Calculated properties

Task: estimate the r2SCAN+D3(BJ) result for TaMo3S8 (tantalum molybdenum sulfide) in Imm2 ((010) biaxial strain, ε = +4.5%).
Answer: mean atomic volume 19.6 Å³/atom

Q: What does AM05 give for PtPd2NiGe4 in Pm (-0.5% biaxial strain in the (001) plane)?
A: The calculated bandgap energy is 0.00 eV.

Q: What does revTPSS give for Pt4GeSi3 in Pm?
A: The calculated bandgap energy is 0.00 eV.

Q: What does r²SCAN give for rhombohedral germanium telluride?
A: The mean atomic volume is 27.7 Å³/atom.
As measured, GeTe (Fm-3m) has a volume of 26.81 Å³/atom (diffraction).

Task: estimate the PET-MAD-S 1.6 (machine-learned potential) result for SnSiGe2 in I-42d (+2% strain applied along the [001] axis).
Answer: mean atomic volume 24.9 Å³/atom

Task: estimate the PBE result for β-silicon nitride in P6_3/m (sheared by +4.5% between the [1-100] and [11-20] axes).
Answer: mh* (harmonic average over directions) 1.047 m_0, ΔE vs. the undeformed cell 7.369 meV per atom and shear stress 4.920 GPa

Q: What does GW (G₀W₀@PBE) give for SiC7 in P-43m (biaxially strained by +2.4% in the (001) plane, cell otherwise fixed)?
A: The calculated bandgap energy is 3.34 eV.

Task: estimate the LDA result for zinc-blende GaAs in F-43m (+0.8% uniaxial strain along [110]).
Answer: mean atomic volume 22.3 Å³/atom
Experimentally, unstrained GaAs (F-43m) has a volume of 22.59 Å³/atom (diffraction).